BeNi (Pm-3m): calculated and measured properties

### Lattice constant a
| source | value | notes |
|---|---|---|
| DFT-PBE | 2.611 Å | calculated |
| DFT-PBEsol | 2.584 Å | calculated |
| DFT (r2SCAN) | 2.588 Å | calculated |
| lab | 2.612 Å | CsCl type |

### Melting point
| source | value | notes |
|---|---|---|
| DFT (r2SCAN) | 1919 K | calculated |
| lab | 1492 °C, or 1765 K | - |
| lab | 1472 °C, or 1745 K | - |
| lab | 1471 °C, or 1744 K | - |

### Young's modulus
| source | value | notes |
|---|---|---|
| PET-OMAD-S (machine-learned potential) | 223.1 GPa | calculated |
| revTPSS | 268.2 GPa | calculated |
| DFT (r2SCAN) | 190 GPa | calculated |
| MACE-MPA-0 (machine-learned potential) | 226.2 GPa | calculated |
| DFT-PBEsol | 256.4 GPa | calculated |
| DFT-PBE | 141 GPa | calculated |
| PET-OMat-S (machine-learned potential) | 225.7 GPa | calculated |
| lab | 186 GPa | - |

### Density
| source | value | notes |
|---|---|---|
| DFT-PBE | 6.317 g/cm³ | calculated |
| r²SCAN+rVV10 | 6.53 g/cm³ | calculated |
| DFT-PBEsol | 6.519 g/cm³ | calculated |
| DFT (r2SCAN) | 6.48 g/cm³ | calculated |
| lab | 6.252 g/cm³ | X-ray density |